{"formula": "NiSi2", "sg": "Fm-3m", "case": "+1.5% biaxial strain in the (111) plane", "observed": "unstrained NiSi2 (Fm-3m): volume = 13.17 Å³/atom (diffraction)", "xc": "vdW-DF-C09", "average volume per atom [Å³ per atom]": 13.6}
{"formula": "perovskite strontium cobaltate", "case": "biaxially strained by +0.5% in the (001) plane", "xc": "PET-OMat-S (machine-learned potential)", "strain energy [meV/atom]": 0.191, "avg. in-plane stress (+ = tension) [GPa]": 0.554}